1. MnRh2Al3 in #123, +2% isotropic strain within the (110) plane: HSE06 hybrid DFT mean atomic volume 14.0 Å³ per atom
2. VFe5 in P2/m: DFT (PBEsol) (remark: doubtful) mean atomic volume 11.1 Å³ per atom
3. Zr3Pt3Ge2C in I-4m2: r2SCAN+rVV10 mean atomic volume 18.5 Å³ per atom
4. Pb2FeNbO6 in #123: r2SCAN+rVV10 mean atomic volume 12.7 Å³ per atom
5. SrCa2Tl2As4 in #12: HISS mean atomic volume 29.8 Å³ per atom
6. In2SnO5 in #63: DFT (PBEsol) mean atomic volume 14.2 Å³ per atom
7. indium(I) selenide in #63: BEEF-vdW mean atomic volume 30.8 Å³ per atom
8. SrCaLa4In2N2 in #139, +3.6% uniaxial strain parallel to [110]: DFT (PBEsol) mean atomic volume 26.4 Å³ per atom
9. CaH4O2Br2 in #12: AM05 mean atomic volume 19.1 Å³ per atom
10. CdZn3Se4 in #115, -1.5% isotropic strain within the (110) plane: CHGNet 0.3.0 (machine-learned potential) mean atomic volume 24.9 Å³ per atom
11. Ca2MgNBi in P4/mmm: PET-OMat-S (machine-learned potential) mean atomic volume 21.7 Å³ per atom
12. Sr2IrO3 in #71: HSE06 hybrid DFT mean atomic volume 15.1 Å³ per atom
13. B1 gallium(III) phosphide: DFT-LDA mean atomic volume 16.3 Å³ per atom; vs expt.: GaP (F-43m): volume = 20.24 Å³/atom (diffraction)
14. silicon in #206, +0.5% isotropic strain within the (111) plane: r2SCAN meta-GGA mean atomic volume 18.5 Å³ per atom; vs expt.: unstrained Si (Ia-3): volume = 18.26 Å³/atom (diffraction)
15. HgCd3S2Se2 in #25: r2SCAN meta-GGA mean atomic volume 27.2 Å³ per atom
16. KScTe2 in #166: MS1 mean atomic volume 33.4 Å³ per atom
17. Ge3C in #164: GFN1-xTB (tight binding) mean atomic volume 18.6 Å³ per atom
18. Cu2HgGeTe2SSe in Cm, -1.2% uniaxial strain along [001]: HSE06 hybrid DFT mean atomic volume 25.1 Å³ per atom
19. NaRuF6 in #148: AM05 mean atomic volume 15.3 Å³ per atom
20. scandium(III) chloride in #221: DFT-LDA mean atomic volume 28.7 Å³ per atom; vs expt.: ScCl3 (R-3): volume = 26.11 Å³/atom (293 K, diffraction)
21. CuAlF6 in R-3: DFT (PBEsol) mean atomic volume 10.8 Å³ per atom
22. AlSc2In in #63: r2SCAN+rVV10+SOC mean atomic volume 20.6 Å³ per atom
23. AgTl2TaO4 in #8: SevenNet-l3i5 (machine-learned potential) mean atomic volume 20.1 Å³ per atom
24. L12 Pt3Sn, +2% isotropic strain within the (001) plane: HSE06 hybrid DFT mean atomic volume 16.4 Å³ per atom; vs expt.: unstrained Pt3Sn (Pm-3m): volume = 16.00 Å³/atom (diffraction)